Simulation summary

Stillinger-Weber (force field) predicts that ZnTe (zinc telluride) has a volume of 28.4 Å³/atom. As measured, ZnTe (F-43m) has a volume of 28.22 Å³/atom (diffraction).
PBEsol predicts that HfSi<sub>4</sub>C<sub>5</sub> (I-4, #82) has a volume of 11.3 Å³/atom.
PBE+D3(BJ) predicts that HfTiSe<sub>2</sub>Te<sub>2</sub> (P2/m, #10) has a volume of 24.7 Å³/atom.
GFN1-xTB (tight binding) predicts that NbW<sub>3</sub>S<sub>4</sub>Se<sub>4</sub> (Cm, #8) has a volume of 17.6 Å³/atom.
GFN1-xTB (tight binding) gives Sn (Ia-3) a volume of 30.0 Å³/atom. As measured, Sn (I41/amd) has a volume of 27.06 Å³/atom (298 K, diffraction).
SevenNet-0 (machine-learned potential) gives Sn<sub>2</sub>SiGeO<sub>8</sub> (Pm, #6) a volume of 10.7 Å³/atom.
MACE-MPA-0+D3(BJ) (machine-learned potential) predicts that Sr<sub>3</sub>Si<sub>6</sub>N<sub>2</sub>O<sub>12</sub> (P-3, #147) has a volume of 12.9 Å³/atom.
PBEsol gives NaNbO3 (R3m) a volume of 12.3 Å³/atom. Experimentally, NaNbO3 (Pbcm) has a volume of 11.89 Å³/atom (diffraction).
PBEsol predicts that lonsdaleite germanium has a volume of 23.0 Å³/atom. In the lab, Ge (Fd-3m) shows a volume of 22.63 Å³/atom (diffraction).
PET-OMat-S (machine-learned potential) gives CoPd (C2/m, #12) a volume of 13.3 Å³/atom.
SevenNet-0 (machine-learned potential) predicts that YNi<sub>2</sub>B<sub>2</sub>C (yttrium nickel borocarbide) (Fmmm, #69) has a volume of 10.9 Å³/atom.
r²SCAN predicts that Ba<sub>2</sub>TiSnO<sub>6</sub> (P4/mmm, #123) has a volume of 13.5 Å³/atom.
vdW-DF-C09 predicts that Bi<sub>4</sub>Se<sub>5</sub>S (Pm, #6) has a volume of 28.4 Å³/atom.
SevenNet-l3i5 (machine-learned potential) predicts that M'-yttrium tantalate has a volume of 12.7 Å³/atom. In the lab, it shows a volume of 12.22 Å³/atom (diffraction).
PET-OMAD-S (machine-learned potential) gives Ge<sub>2</sub>SnN<sub>4</sub> (Pm, #6) a volume of 13.5 Å³/atom.
PBE gives HfZrC2 (R-3m) a volume of 12.8 Å³/atom.
SevenNet-l3i5 (machine-learned potential) predicts that SnSi<sub>2</sub>O<sub>6</sub> (C2, #5) has a volume of 14.8 Å³/atom.
PBE predicts that CaMg<sub>2</sub> (P6<sub>3</sub>/mmc, #194) has a volume of 28.3 Å³/atom. In experiments on it, the volume is 28.74 Å³/atom (293 K, diffraction).
r²SCAN gives ZrTiSi<sub>4</sub> (Amm2, #38) a volume of 15.5 Å³/atom.
GFN1-xTB (tight binding) gives GaAs (gallium arsenide) a volume of 24.1 Å³/atom. In the lab, it shows a volume of 22.59 Å³/atom (diffraction).
PBE gives Ga<sub>4</sub>AlAs<sub>5</sub> (R3m, #160) a volume of 23.7 Å³/atom.
LDA predicts that zinc-blende CdS (F-43m) has a volume of 24.4 Å³/atom. As measured, it has a volume of 24.81 Å³/atom (diffraction).
PET-MAD-S 1.6 (machine-learned potential) predicts that TiW<sub>2</sub> (P-3m1, #164) has a volume of 16.0 Å³/atom.
SevenNet-0 (machine-learned potential) predicts that Sr<sub>2</sub>ZrTiO<sub>6</sub> (I4/m, #87) has a volume of 13.3 Å³/atom.